DFT-r2SCAN gives NaH₃N₃C₃O₃Cl (R3m, #160) a unit-cell parameter a of 8.060 angstrom, a c-axis lattice parameter of 10.05 angstrom, a volumetric mass density of 1.651 g/cm3, a mean nearest-neighbour (NN) spacing of 1.283 angstrom, a shortest N nearest-neighbour distance of 1.028 angstrom and a longest N bond length in the first coordination shell of 1.028 angstrom.
r²SCAN+rVV10 predicts that CdGe₂O₂Br₂ (C2/m, #12) has a hole effective mass (harmonic mean over directions) of 1.282 m_e and a maximum zone-centre vibrational frequency of the computational cell of 536.6 cm⁻¹.
DFT-r2SCAN gives NbCu₂ (I4/mmm, #139) a cell volume per atom of 14 Å3/atom.
CHGNet 0.3.0 (machine-learned potential) predicts that In₃Al₃NP₅ (P3m1, #156) (ε_[11̄00] = +1.5%, uniaxial) has a cell volume per atom of 22 Å3/atom.
DFT-r2SCAN predicts that WTaAl₂ (Cmmm, #65) has a lowest zone-center optical phonon frequency (negative if imaginary) of 53.16 cm⁻¹.
PET-OMAD-S (machine-learned potential) gives MgHg4S4Se (R3m) a cell volume per atom of 25 Å3/atom.
DFT-PBEsol gives CoCu2 (P-62m) (on the lattice of CoAl2) a net magnetization of 0.6 Bohr magnetons per atom.
MACE-MPA-0 (machine-learned potential) gives SrPd2GeP (I4mm) an arithmetic mean of the Voigt and Reuss shear moduli of 30.73 GPa, a modulus of elasticity (Hill average) of 81.48 GPa, a second-order elastic constant C11 of 126.7 GPa, a second-order elastic constant C12 of 34.16 GPa, a second-order elastic constant C13 of 68.28 GPa and a second-order elastic constant C33 of 110.1 GPa.
DFT-r2SCAN gives ScY₂P (R3̄m, #166) an ab-plane ρ × λ of 15.47 10⁻¹⁶ Ω m² and a c-axis resistivity–mean free path product of 16.87 10⁻¹⁶ Ω m².
DFT-r2SCAN predicts that Ga₂AlIn₄P₇ (Imm2, #44) has an electron effective mass of 0.11 m_e.
DFT (LDA) predicts that Rb₂MgI₄ (I4/mmm, #139) (remark: doubtful: it includes the strain energy of another functional's geometry) has an enthalpy of formation of -1.6 eV per atom.
DFT-r2SCAN predicts that MgCuAgHfTe₄ (I4̄, #82) has a hole effective mass (harmonic mean over directions) of 1.381 m_e, a maximum zone-centre vibrational frequency of the computational cell of 230.5 cm⁻¹ and a ΔE_mix vs. I4̄2m MgCu₂HfTe₄ and I4̄2m MgAg₂HfTe₄ of -2.117 meV/atom.
DFT-r2SCAN gives half-Heusler ScAuSn (F4̄3m, #216) a cell volume per atom of 23 Å3/atom. In the lab, it shows a volume of 22.04 Å³/atom (diffraction).
DFT-r2SCAN gives NbSbP2O10 (P4mm) a lowest zone-center optical phonon frequency (negative if imaginary) of -86.28 cm⁻¹, a mean high-frequency relative permittivity of 3.693, a long-wavelength refractive index n_∞ averaged over polarisation directions of 1.922 and a n_e − n_o of 0.016.
DFT-PBEsol gives Fr2CdTe2 (Ibam) a lowest zone-center optical phonon frequency (negative if imaginary) of 30.59 cm⁻¹, a mean high-frequency relative permittivity of 5.149 and a long-wavelength refractive index n_∞ averaged over polarisation directions of 2.269.
PBEsol+SOC predicts that Sc₂AlN₃ (Pmmm, #47) has an electron effective mass of 0.19 m_e.